gamma-MgH2 by r2SCAN meta-GGA => volume 9.8 Å³/atom; vs lab value: MgH2 (P42/mnm): volume 10.27 Å³/atom (diffraction)
orthorhombic K2PdC2 in Immm by r2SCAN meta-GGA => volume 24.4 Å³/atom
triclinic Sb2O2ICl in P-1 by r2SCAN meta-GGA => volume 27.1 Å³/atom
hexagonal SrSn3 in P6_3/mmc by r2SCAN meta-GGA => volume 29.7 Å³/atom